Compound  Space group  System  Theory  Remark  Result  measured
Al$_{14}$Si$_{3}$N$_{18}$  P3m1, #156  -  r2SCAN meta-GGA  -  average volume per atom 10.5 Å³ per atom  -
Hf$_{4}$Os$_{5}$Si  P4/mmm, #123  -  r2SCAN meta-GGA  -  shear modulus 113 GPa; E 293 GPa  -
HgBe$_{7}$Te$_{8}$  R3m, #160  -  G0W0 with spin-orbit coupling  -  calculated electronic band gap 1.35 eV  -
Rh$_{2}$O$_{3}$ (rhodium(III) oxide)  Ia$\bar{3}$, #206  -  r2SCAN meta-GGA  -  incompressibility 234 GPa  -
BaCaH$_{4}$  P2$_{1}$/m, #11  -  DD-RSH-CAM with spin-orbit coupling  -  calculated difference between the lowest direct and fundamental band gaps (E$_{dir}$ − E$_{g}$) in DD-RSH-CAM 0.90 eV  -
CsY$_{30}$N$_{30}$  C2/m, #12  -  r2SCAN+rVV10  -  average volume per atom 15.1 Å³ per atom  -
Sc2SbSe  R-3m  -  r2SCAN meta-GGA  -  average volume per atom 22.8 Å³ per atom  -
PtSnGe  Cmce  -  r2SCAN meta-GGA  -  average volume per atom 19.6 Å³ per atom  -
BiRhO3  R-3  -  HSE06+D3  -  calculated electronic band gap 2.40 eV  BiRhO3 (Pnma): band gap = 1.3 eV (powder, diffuse reflectance)
Ni$_{2}$Pt  C2/c, #15  -  r2SCAN meta-GGA  -  total magnetic moment per atom 0.67 Bohr magnetons per atom  -
ZnV$_{3}$O$_{8}$  Iba2, #45  -  r2SCAN+U  -  theoretical density 3.89 g/cm^3; energy relative to competing phases -1 meV/atom  -
Li$_{2}$HfCl$_{6}$ (lithium hafnium chloride)  P$\bar{3}$1m, #162  (10$\bar{1}$0) slab  HSE06, as a correction to r2SCAN+rVV10  -  ionisation potential at the HSE06 level 7.88 eV; HSE06 electron affinity 2.82 eV  -
BaPt$_{2}$O$_{4}$  P$\bar{1}$, #2  -  r2SCAN meta-GGA  -  shear modulus 43 GPa; E 116 GPa  -
RuOsSi$_{2}$  P2$_{1}$, #4  -  r2SCAN meta-GGA  -  incompressibility 225 GPa  -
HfMoO$_{5}$  Pnma, #62  -  HSE06 hybrid DFT  -  calculated direct band gap 3.81 eV  -
BaIrO$_{3}$ (barium iridate)  Pnma, #62  -  r2SCAN meta-GGA  -  theoretical density 8.43 g/cm^3; energy relative to competing phases -4 meV/atom; E$_{coh}$ 5.36 eV per atom; N(E$_{F}$) 0.49 per eV per atom  BaIrO3 (5H, C2/m): density = 9.08 g/cm³ (crystallographic density)
NaLi$_{5}$MgTe$_{4}$  R3m, #160  -  r2SCAN, over all directions  -  CBM effective mass 0.43 m0  -
CaMgSn$_{2}$N$_{4}$  R$\bar{3}$m, #166  -  r2SCAN+rVV10  -  enthalpy of formation -0.60 eV per atom  -
Cu$_{2}$CdSnTe$_{3}$Se  Cm, #8  -  r2SCAN+rVV10  -  average volume per atom 28.3 Å³ per atom  -
GeSb(PO$_{4}$)$_{3}$  R$\bar{3}$, #148  -  r2SCAN meta-GGA  -  enthalpy of formation -2.09 eV per atom  -
NaBa$_{2}$AlO$_{4}$  P2$_{1}$3, #198  -  HSE06 hybrid DFT  -  total magnetic moment per atom 0.00 Bohr magnetons per atom  -
Ni$_{2}$Mn$_{2}$Th$_{5}$N$_{9}$  Immm, #71  -  r2SCAN+rVV10  -  total magnetic moment per atom 0.00 Bohr magnetons per atom  -
KTi2Mo7S18  P-6m2  -  r2SCAN meta-GGA  the magnetic order is undecided  largest atom-resolved magnetic moment 0.10 Bohr magnetons; net magnetization 0.01 T; abs((N_↑ − N_↓)/(N_↑ + N_↓)) at E$_{F}$ 13 %; energy advantage of parallel spin alignment over the best alternative arrangement 1 meV per magnetic atom  -
Na$_{2}$HfGeO$_{5}$  P2$_{1}$/c, #14  -  r2SCAN+rVV10  -  total magnetic moment per atom 0.00 Bohr magnetons per atom  -